Computed values

Compound; Space group; System; Method; Remark; Result; expt.
Bi4(P2Se6)3; P21/c; -; r²SCAN+rVV10; -; V/N 27 Å^3/atom; Bi4(P2Se6)3 (P-1): volume 26.32 Å³/atom (293 K, diffraction)
Y₃CoO₆; R3̄; (213̄1) slab, treated as non-magnetic; r²SCAN; -; ionization potential (IP) 4.7 eV; -
HAsO₂; Pna2₁; -; DD-r²SCANH with spin-orbit coupling; -; minimum direct energy gap less the fundamental gap with the dielectric-dependent hybrid DD-r²SCANH 0.06 eV; -
stannite CuZn₂GaSe₄; -; -; HSE06 with spin-orbit coupling where it matters, averaged at 300 K, over all directions; -; HSE06 mean hole effective mass m_h* 0.69 m_e; -
Zr3V4Fe2; P-1; -; r²SCAN; -; "shear modulus μ 47 GPa; elastic modulus 124 GPa"; -
Ca₂Au₆Si₃; R3̄c; (112̄0) slab; r²SCAN; -; work function φ 3.2 eV; -
BaTi₂O₅; Pnma; gap: HSE06, wavelength: 589, thickness: 500; r²SCAN with independent particles and HSE06's gap, where absorption reaches 1 per μm; by direct transitions alone, 0.31 eV above the indirect gap; photon energy at which the absorption coefficient reaches 1 μm⁻¹ 4.85 eV; -
CaHfIr; P4/nmm; -; r²SCAN; -; incompressibility 73 GPa; -